DFT results

When La4Au2Zn3Ag3 [Fmm2, #42] is calculated with HSE03, the V/N is 24.1 Å³/atom.
We ran MACE-MPA-0 (machine-learned potential) on half-Heusler ScAuSn (pressure: 2 GPa) and found that its V/N is 22.7 Å³/atom. Experimentally, ScAuSn (F-43m) at ambient pressure has a volume of 22.04 Å³/atom (diffraction).
We ran DFT (LDA) on Cd4MgZnSe5Te [Cm, #8] (ε_biax = -2% in the (001) plane) and found that its V/N is 26.8 Å³/atom.
We ran DFT (LDA) on Rb2ZrClI5 [I4mm] and found that its V/N is 37.1 Å³/atom.
When NaLuO2 [P6_3/mmc, #194] (pressure: 2 GPa) is calculated with PET-MAD-S 1.6 (machine-learned potential), the V/N is 12.9 Å³/atom.
When ordered Mg0.75Zn0.25O [Pmmm, #47] (-3% strain applied along the [010] axis) is calculated with DFT (LDA), the V/N is 9.0 Å³/atom.
We ran SCAN+rVV10 on Ca2MgNSb [P4/mmm, #123] and found that its V/N is 20.5 Å³/atom.
When BaIrSnO6 [P312] is calculated with rev-vdW-DF2 (remark: not the ground state), the V/N is 15.9 Å³/atom.
When ZrAuPb [P-6m2, #187] is calculated with DFT-r2SCAN, the V/N is 21.9 Å³/atom.
We ran DFT-HSE06 on WRu2Ni [P4/mmm, #123] and found that its V/N is 13.1 Å³/atom.
We ran SCAN+rVV10 on ordered Cd0.5Hg0.5Te [Pmn2_1, #31] and found that its V/N is 36.0 Å³/atom.
We ran PET-OMat-S (machine-learned potential) on HfAu2 [I4/mmm, #139] and found that its V/N is 18.7 Å³/atom.